Calculated properties

| Compound | Space group | Case | experiment | Functional | Remark | Result |
|---|---|---|---|---|---|---|
| Na5Cl3Br2 | C2/m | (100) surface, 13.6 Å film | - | HSE06@PBE | - | electron affinity χ 1.69 eV |
| cubic Ca6NPb2Se | Fm-3m | Cl-for-Se substitution (Cl_Se), on 1 of 4 sublattice sites | - | PBEsol | - | ΔE_sub -0.76 eV |
| wurtzite AsIn | - | - | AsIn (F-43m): volume 27.79 Å³/atom (diffraction) | MACE-MPA-0 (machine-learned potential) | - | volume 29.7 Å3/atom |
| tetragonal HfSe4Zr (100) surface | I-4m2 | 5.3 Å slab | - | HSE06 | - | electron affinity χ 4.78 eV |
| trigonal AlAs2Ga3Sb2 (11-20) surface | P3m1 | 8.4 Å slab | - | PBE+D3 | - | electron affinity χ 3.73 eV |
| trigonal GaIn3S2Se2 | P3m1 | P-for-S substitution (P_S) (site 2 of 2), on 1 of 8 sublattice sites | - | PBE+D3(BJ) | doubtful: the moment doesn't fit the electron count, so bands are partly filled on this k-mesh | theoretical widest band gap in the vicinity of the Fermi level 0.251 eV; theoretical energy gap between occupied and unoccupied states 0.000 eV |
| orthorhombic PtSi2Ti (100) surface | Pmn21 | 5.4 Å slab | - | LDA | doubtful: it includes the strain energy of another functional's geometry | surface energy γ 2.06 J/m² |
| Ag3SbO4 | P-43n | - | - | revTPSS | - | volume 15.2 Å3/atom |
| rhombohedral C5WZr4 | R-3m | neutral Zr interstitial (Zr_i), 30-atom host supercell | - | PBE | - | maximum atomic displacement in the host lattice 1.339 Å |
| trigonal Cd2MgO8Zn5 | P3m1 | Ga-for-Zn substitution (Ga_Zn) (site 2 of 5), on 1 of 15 sublattice sites | - | PBEsol | - | ΔE_sub -1.33 eV |
| trigonal GeSi2 (11-20) surface | P3m1 | H-terminated 5.8 Å slab | - | PBEsol | - | surface formation energy with respect to the bulk and H2 molecules 0.221 J/m² |
| LiAlS2 | P3m1 | neutral Li interstitial, 36-atom cell | - | PBEsol | - | maximum atomic displacement in the host lattice 0.154 Å |
| rhombohedral Ca16Cl31S | R3m | - | - | revPBE+D3(BJ) | - | maximum local spin moment 0.444 μB |
| tetragonal GeRu2Zn | P4/mmm | - | - | PBEsol | - | ΔEf -0.12 eV atom⁻¹ |
| 3C-CSi | - | Sb-for-C substitution (Sb_C), on 1 of 27 sublattice sites | - | LDA | doubtful | net spin magnetization integrated over the cell 0.002 μB; maximum local spin moment 0.000 μB |
| CaSi2 | - | (11-20) film, about 10 Å thick, with Sr for the outermost Ca | - | PBEsol | - | theoretical energy band gap 0.00 eV |
| cubic Co (001) surface | Fm-3m | 8.7 Å slab | Co (Fm-3m): mean surface energy 2.282 J/m² (high temperature, near melting point) | rev-vdW-DF2 | doubtful: it includes the strain energy of another functional's geometry | surface energy γ 2.88 J/m² |
| monoclinic C5Mo6 | C2/m | - | - | PBE | - | ΔEf -0.02 eV atom⁻¹ |
| tetragonal AsB3P2 | I-4m2 | - | - | PBEsol | - | hole effective mass mh* harmonically averaged over directions 0.260 m0 |
| rhombohedral MnNi6O8 | R-3m | - | - | PBE | - | a-axis length 5.926 Å; length of lattice vector c 14.31 Å |
| monoclinic Mo2W | C2/m | Nb-for-Mo substitution (Nb_Mo) (next to 4 Mo and 4 W), on 1 of 24 sublattice sites | - | r2SCAN | - | density of electronic states g(E) within roughly 0.4 eV on either side of the Fermi level 0.520 states/eV per atom |
| PbSnSTe | Pmmn | (100) surface, 8.7 Å film | - | PBE | - | ionization energy 4.15 eV |
| monoclinic Pd2Pt3 | C2/m | - | - | EAM (force field) | - | lowest optical phonon frequency at Γ (imaginary shown as negative) 81.66 1/cm |
| Al2Ru | Fm-3m | (110) surface, 10.2 Å film | - | LDA | - | work function φ 4.67 eV |
| InBPSb | P3m1 | (11-20) surface, 5.9 Å film | - | PBE+D3 | - | ionization energy 4.75 eV |
| tetragonal CdTe2Zn | P-4m2 | neutral Zn vacancy defect (Vac_Zn), 32-atom supercell, referenced to the pure elements | - | MACE-MPA-0 (machine-learned potential) | - | formation energy E_f 1.31 eV |
| Nb2W2S3Se5 | P3m1 | neutral S vacancy (site 3 of 3), 36-atom cell, from the pure elements | - | PBE+D3(BJ) | - | formation energy E_f 3.15 eV |
| In5GaN6 | P31m | - | - | PET-OMAD-S (machine-learned potential) | - | volume 14.8 Å3/atom |
| trigonal AlAsGa2Sb2 (11-20) surface | P3m1 | 8.5 Å slab | - | PBEsol | - | surface energy γ 0.56 J/m² |
| trigonal Al4Li5 (10-10) surface | P-3m1 | 11.5 Å slab | - | PBE+D3(BJ) | - | density of electronic states g(E) within roughly 0.2 eV on either side of the Fermi level 0.293 states/eV per atom |
| tetragonal CNTaZr (110) surface | P4/mmm | 4.5 Å slab | - | PBEsol | - | density of electronic states g(E) within roughly 0.2 eV on either side of the Fermi level 0.468 states/eV per atom |
| rhombohedral Li2NbO6Ta | R3 | Na-for-Li substitution (Na_Li) (site 1 of 2), on 1 of 8 sublattice sites | - | PBEsol | doubtful: it includes the strain energy of another functional's geometry | ΔE_sub 0.73 eV |